| formula | space group | system | theory | remark | ω_max(Γ) [cm-1] | lab value |
|---|---|---|---|---|---|---|
| rhombohedral Ge₃Si₃N₈ | R3, rhombohedral | - | DFT-PBE | without LO-TO splitting | 882 | - |
| w-BN | P6₃mc, hexagonal | (0001) biaxial strain, ε = -3% | DFT-PBE | without LO-TO splitting | 1150 | unstrained BN (hexagonal layered (h-BN), P63/mmc): highest zone-centre phonon = 1365 cm⁻¹ (powder, Raman spectroscopy) |
| tetragonal barium scandium tantalum oxide Ba₂ScTaO₆ | P4/mmm, tetragonal | (110) biaxial strain, ε = +1.5% | DFT-PBE | without LO-TO splitting | 686 | - |
| GaAlAsSb | Pmm2 | on the lattice of GaAlPSb | DFT-PBE | without LO-TO splitting | 362 | - |
| hexagonal Pb₂Ag₂CTe | P6̄m2, hexagonal | - | PET-OMat-S (machine-learned potential) | without LO-TO splitting | 212 | - |
| monoclinic CuAlSb₄O₁₂ | P2/m, monoclinic | - | SevenNet-l3i5 (machine-learned potential) | without LO-TO splitting | 625 | - |
| trigonal ZrSi₅C₆ | P3m1, trigonal | - | PET-OMat-S (machine-learned potential) | without LO-TO splitting | 878 | - |
| orthorhombic In₅PdSn₂ intermetallic | Pmm2, orthorhombic | - | SevenNet-l3i5 (machine-learned potential) | doubtful: it relaxed to a cell whose proportions differ from the given one's by over 8%; without LO-TO splitting | 133 | - |
| PbCrSi | C2 | - | SevenNet-l3i5 (machine-learned potential) | without LO-TO splitting | 425 | - |
| tetragonal Si₃GeSn₂ | I4̄m2, tetragonal | - | GFN1-xTB (tight binding) | without LO-TO splitting | 370 | - |
| rhombohedral magnesium zinc oxide MgZnO₂ | R3̄m, rhombohedral | +4.5% strain along the [0001] axis, no transverse cell relaxation | DFT-PBE | without LO-TO splitting | 490 | - |
| gold indium selenide AuInSe₂ | - | two-dimensional structure | DFT-PBE | without LO-TO splitting | 208 | - |
| hexagonal zirconium titanium oxide ZrTiO₂ | P6̄, hexagonal | - | SevenNet-l3i5 (machine-learned potential) | without LO-TO splitting | 600 | - |
| zinc-blende SiGe | F4̄3m, cubic | under 4 GPa pressure | revTPSS | without LO-TO splitting | 428 | Si0.5Ge0.5 (diamond-type random alloy, Fd-3m): highest zone-centre phonon = 490 cm⁻¹ (film, 300 K, Raman scattering) |
| hexagonal tin molybdenum sulfide SnMoS₄ | P6̄m2, hexagonal | - | r2SCAN+rVV10 | without LO-TO splitting | 433 | - |
| hexagonal SbPbS₂ | P6₃/mmc, hexagonal | - | PET-OMAD-S (machine-learned potential) | without LO-TO splitting | 321 | - |
| trigonal SrGaGeH | P3m1, trigonal | at the lattice parameters of CaGaGeH | PET-OMat-S (machine-learned potential) | without LO-TO splitting | 1180 | - |
| CdHgSSe | P3m1 | -3% biaxial strain in the (0001) plane | PET-OMAD-S (machine-learned potential) | without LO-TO splitting | 266 | - |
| monoclinic hafnium vanadium oxide HfVO₄ | P2₁/c, monoclinic | - | PET-OMat-S (machine-learned potential) | without LO-TO splitting | 766 | - |
| white tin (Sn) | - | -2.4% strain along the [110] axis, no transverse cell relaxation | PET-OMAD-S (machine-learned potential) | without LO-TO splitting | 141 | unstrained Sn (beta-Sn, body-centred tetragonal, I41/amd): highest zone-centre phonon = 125.1 cm⁻¹ (300 K, Raman scattering) |
| orthorhombic tantalum tungsten nitride TaWN₂ | Pmm2, orthorhombic | +1% biaxial strain parallel to (010), zero out-of-plane strain | MACE-MPA-0 (machine-learned potential) | without LO-TO splitting | 491 | - |
| cubic ruthenium sulfide RuS₂ | Pa3̄, cubic | at the lattice parameters of FeS₂ | DFT-PBEsol | without LO-TO splitting | 531 | - |
| 2H-Ge | - | (101̄0) biaxial strain, ε = -0.8% | DFT-PBEsol | doubtful: the k-mesh, or the interpolation on it, may be too coarse; without LO-TO splitting | 298 | unstrained Ge (4-layer polytype, P63/mmc): highest zone-centre phonon = 299 cm⁻¹ (powder, Raman) |
| Cu2P2S7 | C2/m | - | MACE-MPA-0 (machine-learned potential) | doubtful: it relaxed to a cell whose proportions differ from the given one's by over 8%; without LO-TO splitting | 427 | - |